Calculated properties

NiS (space group Fm-3m) by PET-OMat-S (machine-learned potential) → volume 13 Å³ per atom [experimental value: NiS (R3m): volume = 14.02 Å³/atom (diffraction)]
Ti<sub>3</sub>Cr<sub>2</sub>N<sub>5</sub> (space group C2/m) by r2SCAN → computed band gap 0.0 eV
WMoSeTe<sub>3</sub> (space group P3m1), neutral Te-site vacancy (site 3 of 3), 24-atom supercell, referenced to the pure elements by SevenNet-0 (machine-learned potential) (remark: doubtful: it includes the strain energy of another functional's geometry) → defect formation energy 1.7 eV
HfSe<sub>2</sub>, 2D sheet by PBE → electron affinity 4.9 eV
NiZnSn<sub>2</sub> (space group P-3m1), Ag on the Zn site, 11.1% Ag-doped, under -2% (0001) epitaxial strain by rev-vdW-DF2 → density of states within about 0.4 eV of the Fermi level 0.393 states/eV per atom
H-phase Ti<sub>2</sub>CS, neutral interstitial C, calculated in a cell of 32 atoms by r2SCAN → density of states within about 0.4 eV of the Fermi level 0.333 states/eV per atom
GeSi4C (space group P3m1), neutral Ge vacancy, 24-atom cell by r2SCAN → mean outward shift of the defect site's first shell of neighbours 0.235 Å, largest shift of a host atom 0.418 Å
(1 1 1)-oriented alpha-W surface, 7.4 Å thick film by LDA → density of states within about 0.2 eV of the Fermi level 0.947 states/eV per atom
(0 1 0)-oriented SnSiGe surface (space group Cm), H-terminated 8.4 Å slab by PBE0 → electron affinity 2.9 eV
PbO (space group P4/nmm), 2D sheet, 3-layer-thick film by HSE06@PBE → ionization potential 4.9 eV
Ge3Sb2S3Te3 (space group Cm) by HSE06 → computed band gap 0.5 eV
Hf4ZrS10, As substituting for S (site 3 of 3) in a sheet, 10% As by PW91 → work function 6.3 eV
(0 1 0)-oriented β-AgAlO<sub>2</sub> surface, 6.9 Å thick film by RPBE (remark: doubtful: it includes the strain energy of another functional's geometry) → surface energy 1.2 J/m²
Bi<sub>2</sub>Sb<sub>2</sub>S<sub>3</sub>Te<sub>2</sub>Se (space group Cm), 2D sheet, layer number N = 1 by RPBE+D3 (remark: doubtful) → electron affinity 4.0 eV
WSi<sub>2</sub> (space group Immm), -0.5% biaxial strain in the (100) plane by PBEsol → density of states within about 0.4 eV of the Fermi level 0.124 states/eV per atom
Ti2IrNiGe2 (space group Pmn21) by r2SCAN → volume 15 Å³ per atom
ZnSiN<sub>2</sub> (space group R-3m) by PBE → volume 9 Å³ per atom
(1 0 0)-oriented Pt<sub>5</sub>PdSi<sub>3</sub> surface (space group C2), 18.4 Å thick film by PBE → work function 5.2 eV
SnGeSi4 (space group Imm2), (010) surface, 8.1 Å film, hydrogen-capped by r2SCAN → electron affinity 3.6 eV
(1 0 0)-oriented Co<sub>2</sub>NiSi<sub>6</sub> surface (space group I4/mmm), 5.7 Å thick film by LDA → work function 5.0 eV
(1 0 0)-oriented PdSeS surface (space group Pca2<sub>1</sub>), 11.7 Å thick film by WC → electron affinity 4.6 eV
CdZn<sub>3</sub>O<sub>4</sub> (space group Cm), neutral O-site vacancy (site 5 of 8), 32-atom supercell, referenced to the pure elements by r2SCAN (remark: doubtful: it includes the strain energy of another functional's geometry) → defect formation energy 4.4 eV
Hf3AlN (space group Cmcm), Cl substituting for N, 1 in 6 by rSCAN → density of states within about 0.4 eV of the Fermi level 0.425 states/eV per atom
(11-20)-oriented ZnSnCTe surface (space group R3m), 7.6 Å thick film by PBEsol → computed smallest direct gap 0.675 eV
Ir4Ni3PdGe3Si5 (space group Pm) by PBE (remark: doubtful: it includes the strain energy of another functional's geometry) → energy of formation -0.5 eV per atom
(1 0 0)-oriented stannite Cu<sub>2</sub>CdGeSe<sub>4</sub> surface, 8.6 Å thick film by PBE → ionization potential 5.3 eV
BiSbSeTe<sub>2</sub> (space group R3m) by PBE+D3(BJ) → lattice constant a 4.244 Å, lattice constant c 29.39 Å, density 7.227 g/cm³, mean distance to the nearest neighbour 3.017 Å, mean spacing of the layers 9.796 Å
ScIn<sub>3</sub>O<sub>6</sub> (space group R3), Ga on the In site (site 1 of 3), site fraction 1/9 by PBE → lattice constant a 5.479 Å, lattice constant c 14.62 Å, mean distance from the doped site to its 6 nearest neighbours 2.078 Å, change in volume per atom -2.231 %
K<sub>4</sub>Na<sub>2</sub>Al<sub>2</sub>As<sub>3</sub>P (space group P1) by HSE06 → computed widest gap near the Fermi level 1.850 eV, computed gap between filled and empty levels 1.850 eV
Sc<sub>2</sub>GaAlO<sub>6</sub> (space group Cm) by PBEsol → energy of formation -3.0 eV per atom
Ti<sub>2</sub>CTe<sub>2</sub> (space group Fmmm) by r²SCAN+rVV10 → density of states within about 0.4 eV of the Fermi level 0.568 states/eV per atom
GaAl (space group R-3m), Si on the Al site, site fraction 1/16 by MACE-MPA-0 (machine-learned potential) → substitution energy 0.6 eV